DyFeO3 orthoferrite; PBEsol (remark: of the electrons alone, at long wavelengths); refractive index: 3.91; birefringence: 0.406 [observed: size of the birefringence 0.034 (orthorhombic perovskite, at 633 nm)]
perovskite praseodymium scandate; HSEsol (remark: of the electrons alone, at long wavelengths); refractive index: 2.08; birefringence: 0.0475 [observed: PrScO3 (Pnma): refractive index 2.2 (film, ellipsometry at 400 nm)]
orthorhombic iodine in Cmce, orthorhombic; r2SCAN0 (remark: of the electrons alone, at long wavelengths); refractive index: 2.38; birefringence: 1.35 [observed: refractive index 3.34 (at 1800 nm)]
rock-salt SrS in Fm-3m; LDA (remark: of the electrons alone, at long wavelengths); refractive index: 2.23; birefringence: 0.000 [observed: refractive index 2.107 (B1, at 589 nm)]
zincospiroffite (Zn2Te3O8); r2SCAN+D3 (remark: of the electrons alone, at long wavelengths); refractive index: 2.03; birefringence: 0.247
corundum-type Mg4Ta2O9; r2SCAN0 (remark: of the electrons alone, at long wavelengths); refractive index: 1.83; birefringence: 0.0179
ilmenite-type nickel titanate, using r2SCAN+D4 cell and atomic positions; HSE06 (remark: on the structure from r²SCAN+D4, of the electrons alone, at long wavelengths); refractive index: 2.27; birefringence: 0.153
beryllium aluminate in Pnma, orthorhombic; HSE06+D3 (remark: of the electrons alone, at long wavelengths); refractive index: 1.72; birefringence: 0.00502 [observed: refractive index 1.748 (chrysoberyl, natural mineral), size of the birefringence 0.009 (chrysoberyl, single crystal, approximate)]